Calculated properties

Crystal	Space group	System	Theory	Remark	Bulk modulus B [GPa]	measured
cubic ThOs2	Fd-3m	-	DFT-r2SCAN	-	223	-
trigonal BAl3P2As2	P3m1	-	PET-OMAD-S (machine-learned potential)	-	85	-
Al3P2Sb	P3m1	-	DFT-r2SCAN	-	75	-
monoclinic TiInN2	C2/m	-	MACE-MPA-0 (machine-learned potential)	-	187	-
zinc-blende gallium arsenide	-	-	MACE-MPA-0 (machine-learned potential)	-	65	bulk modulus = 75.5 GPa (300 K, adiabatic)
monoclinic HfSiN2O	Cc	-	DFT-PBEsol	-	139	-
trigonal Fe2Co3Ni	P3m1	-	MACE-MPA-0 (machine-learned potential)	-	159	-
orthorhombic Hf3VO8	Immm	-	PET-OMat-S (machine-learned potential)	-	207	-
monoclinic SnPb2O6	C2/m	-	SevenNet-0 (machine-learned potential)	-	78	-
tetragonal Li4PbSe2I2	P4/mmm	-	DFT-PBEsol	-	26	-
Zn2SeTe	R3m	-	WC	-	57	-
rhombohedral BiAsCr2O6	R3	-	PET-OMat-S (machine-learned potential)	-	118	-
cuprite cuprous oxide	-	-	DFT-PBEsol	doubtful	130	bulk modulus = 114.4 GPa (cubic cuprite-type)
α-SnSe	Pnma	-	rev-vdW-DF2	-	30	bulk modulus = 39.8 GPa (GeS-type orthorhombic (Phase I), powder, 300 K, EOS fit to synchrotron XRD P-V data)
trigonal Ga2AlN3	P3m1	-	DFT-PBE	-	180	-
rock-salt gallium phosphide	-	-	DFT-PBEsol	-	97	GaP (cubic, F-43m): bulk modulus = 89 GPa
orthorhombic selenium (Se)	Pbam	-	DFT (LDA)	-	64	Se (P3221): bulk modulus = 14.9 GPa (single crystal, high-pressure single-crystal X-ray diffraction)
tetragonal NaLaSn2S6	P4/mmm	-	PET-OMat-S (machine-learned potential)	-	53	-
hexagonal W2MoSnS8	P-6m2	-	GFN1-xTB (tight binding)	doubtful: it relaxed to a cell whose proportions differ from the given one's by over 8%	68	-
hexagonal TiSiC2	P63mc	-	DFT-PBE	-	179	-
MoRe3	Pmm2	-	MACE-MPA-0 (machine-learned potential)	-	278	-
NiS	Fm-3m	-	DFT-PBEsol	-	158	NiS (NiAs type, P63/mmc): bulk modulus = 156 GPa (isothermal, powder XRD)
tetragonal Th2Ag	I4/mcm	-	DFT-PBEsol	-	82	-
trigonal In2GaP3	P3m1	on the lattice of In2GaAs3	PET-OMAD-S (machine-learned potential)	-	39	-
hexagonal VNbC2	P-6m2	-	MACE-MPA-0 (machine-learned potential)	-	207	-
CuPt-type In0.5Ga0.5As	-	-	DFT (LDA)	-	64	-
monoclinic Na6ZnCd2	C2/m	-	PET-MAD-S 1.6 (machine-learned potential)	-	15	-
tetragonal Sr2PbTiO6	P4/mmm	-	AM05	-	148	-
rhombohedral AuInO2	R-3m	-	DFT (LDA)	-	148	-
InLiS	P4/mmm	-	MACE-MPA-0 (machine-learned potential)	-	26	-
orthorhombic YSc2N3	Immm	-	PET-OMAD-S (machine-learned potential)	-	188	-
cubic YPb3	Pm-3m	-	PW91	-	50	-